- WTiC2 (P31m): DFT-r2SCAN enthalpy of formation -0.07 eV atom⁻¹
- Hf3CO2 (Immm), ε_biax = +1% in the (001) plane: HISS+SOC calculated energy gap 0.00 eV
- InCu2Sn4 (R-3m), ε_biax = +2% in the (11-20) plane: DFT-r2SCAN lowest zone-center optical phonon frequency (negative if imaginary) 49.85 cm-1
- Sr2ZnTe2F2 (P-4m2), +1.2% biaxial strain in the (100) plane: SevenNet-0+D3(BJ) (machine-learned potential) volume 24.0 Å^3/atom
- Pb2Sn2HgS5 (Cm), ε_biax = +1.5% in the (010) plane: DFT-PBEsol (remark: without LO-TO splitting) highest-frequency Γ mode without LO–TO splitting 302 cm-1
- Ag2In (Cmcm), +1.5% biaxial strain in the (001) plane: DFT-r2SCAN (remark: doubtful: the k-mesh, or the interpolation on it, may be too coarse; without LO-TO splitting) highest-frequency Γ mode without LO–TO splitting 159 cm-1
- Be2ZnSSe2 (Cmc21): HSE12 calculated E_g^dir 4.764 eV
- Nb3Co2In3 (P-62m): DFT-PBEsol net spin moment 0.22 μB/atom
- MnCo2Sn (Fm-3m), +3% biaxial strain parallel to (001), zero out-of-plane strain: DFT-HSE06 (remark: doubtful) strain energy 14.09 meV/atom, mean in-plane normal stress in the tension-positive convention 4.357 GPa
- Sc3InO (Pm-3m): DFT-HSE06 (remark: doubtful: it includes the strain energy of another functional's geometry) enthalpy of formation -1.52 eV atom⁻¹
- MgNb2O5 (Cmcm), in the unit cell of MgTi2O5: DFT-PBEsol D(E) averaged from about 0.4 eV below to about 0.4 eV above E_F 0.347 states/eV per atom
- In2Ga5P7 (R3m): DFT-PBEsol enthalpy of formation -0.32 eV atom⁻¹
- YCuOSe (P4/nmm): MACE-MPA-0 (machine-learned potential) (remark: without LO-TO splitting) highest-frequency Γ mode without LO–TO splitting 468 cm-1
- KSeO2F (potassium fluoroselenite) (P21/m), +1.6% uniaxial deformation along [100], cell otherwise fixed: DFT-PBEsol (remark: without LO-TO splitting) highest-frequency Γ mode without LO–TO splitting 879 cm-1
- In3P2Sb (I-4m2): PBE0 calculated E_g^dir 1.211 eV
- W2B (I4/mcm), +4.5% uniaxial strain along [100], other dimensions held: DFT-PBEsol calculated energy gap 0.00 eV [observed: unstrained W2B (I4/mcm): band gap 0 eV (a metal, no gap)]